Ga2FeGe in P42nm, no. 102; r2SCAN+rVV10; E_form 0.01 eV atom⁻¹
(100) Sc3CsO5 surface in C2/m, no. 12; r2SCAN+rVV10; γ_surf 0.49 J/m2
W5TcAs12 in P-1, (001) surface; RPBE; RPBE ΔE_ads(*H) 0.01 eV; OH adsorption energy (RPBE) 0.37 eV; RPBE adsorption energy difference ΔE_H − ΔE_OH -0.37 eV
Mo6LaTe8 in R-3, no. 148, H interstitial; r2SCAN meta-GGA; E_bind (single H interstitial) 0.06 eV; relaxation volume of one H interstitial 0.9 Å3; change in total magnetic moment of the cell on adding one H atom 0.00 Bohr magnetons
Cu15In8GaAl8S32 in P-4; r2SCANh; calculated SOC-corrected band gap 1.30 eV; mass density 4.11 g cm⁻³; energy above the lowest-energy combination of other phases 39 meV atom⁻¹
Sr2HgGe3(PO4)6 in C2/m; r2SCANh; E_form -2.35 eV atom⁻¹
MoSn3Hg4Ag8Te8Se8 in C2, no. 5; HSE06 hybrid DFT; calculated energy band gap 0.43 eV
SiNCl in Pca21, no. 29; r2SCAN+rVV10; mass density 2.48 g cm⁻³; energy above the lowest-energy combination of other phases -14 meV atom⁻¹; cohesive energy Ec 5.05 eV atom⁻¹
orthorhombic perovskite HfSrO3 in Pnma, no. 62; r2SCAN meta-GGA; E_form -3.68 eV atom⁻¹; vs measured: formation enthalpy -1784 kJ/mol (298 K, Kubaschewski's thermochemical tables)
SnMg7Ag2Te10 in P2, no. 3, neutral vacant Ag site, Ag-rich; r2SCAN+rVV10; ΔEf 1.06 eV
(001) Nb8Al7MnO31F surface in Cm, no. 8; r2SCAN meta-GGA; γ_surf 1.05 J/m2
NaInTe2 in I-42d; r2SCAN+rVV10; bulk modulus 20 GPa
NbTiO4 in Aem2, no. 39; r2SCAN meta-GGA; mass density 4.55 g cm⁻³; energy above the lowest-energy combination of other phases 132 meV atom⁻¹; cohesive energy Ec 6.66 eV atom⁻¹; density of states at the Fermi energy 0.30 per eV per atom
NiPb in P4/nmm, (001) surface; r2SCAN meta-GGA; γ_surf 0.20 J/m2
(110) Al2SiSe surface in I-42d, no. 122; r2SCAN meta-GGA; VBM depth below vacuum 5.31 eV
ordered Cs2In1.5Al0.5SiP4 in P222, no. 16; HSE06 hybrid DFT; calculated energy band gap 2.31 eV
ordered BeTe0.5Se0.5 in I-42d, no. 122, As-for-Se substitution; r2SCAN+rVV10, against HSE06's band edges; EC − ED 2.88 eV; acceptor energy level EA measured from the top of the valence band 0.54 eV; trap depth of the deepest defect level, relative to the nearest band edge 0.54 eV
KCu6O8 in C2/m; r2SCAN+U+rVV10; net magnetic moment μ 0.00 Bohr magnetons per atom
Sn8AgCs7I8O48 in P3, no. 143; r2SCANh; net magnetic moment μ 0.00 Bohr magnetons per atom
ScPo2 in P-3m1; vdW-DF-cx; net magnetic moment μ 0.00 Bohr magnetons per atom
chalcopyrite AgGaSe2 in I-42d; r2SCAN+rVV10; mean atomic volume 24.5 Å³ per atom; vs measured: volume 24.26 Å³/atom (diffraction)
ordered K0.75Na1.25BaO2 in P-3m1, no. 164; r2SCAN+rVV10; bulk modulus 50 GPa
FeBaO2 in P42/mmc, no. 131, element: O, temperature: 1200, vacancies: 2; PET-OMat corrected by r2SCAN+U, by classical dynamics; log₁₀ D*(O) (value or upper bound, 1200 K, 2% O vacancies, MD with a DFT-corrected MLIP) -5.68 cm²/s; log O-ion conductivity (or upper bound) at 1200 K with 2% O vacancies -0.20 log₁₀ of S/cm; activation energy for O diffusion with 2% O vacancies from MD with a DFT-corrected potential 0.85 eV
Mg4HgAl2Se8 in P2; r2SCAN meta-GGA; mean atomic volume 26.2 Å³ per atom
In8CuMg2 in P4/mmm, no. 123; r2SCAN meta-GGA; shear modulus G 8 GPa; modulus of elasticity 23 GPa
Hg3Y2Na2 in P4mm, no. 99; r2SCAN+rVV10; calculated energy band gap 0.00 eV
In2La3CsSe6 in P-1, no. 2; r2SCAN meta-GGA; E_form -1.74 eV atom⁻¹
Mo7Li5N12 in Cmc21, no. 36, neutral vacant N site, N-rich; r2SCAN meta-GGA; ΔEf 1.09 eV
V4Sc11O25 in P1, no. 1; r2SCAN+U; mass density 4.16 g cm⁻³; energy above the lowest-energy combination of other phases 36 meV atom⁻¹
AgBO2 in Cc, no. 9; a fit to the RPA's screening (on r2SCAN's bands); inverse screening length 1.33 Å⁻¹
Cs2PbHf2O6 in R3; r2SCAN meta-GGA; shear modulus G 29 GPa; modulus of elasticity 73 GPa
Fe12(BO3)(CO3)11 in P1; r2SCAN+U; E_form -1.65 eV atom⁻¹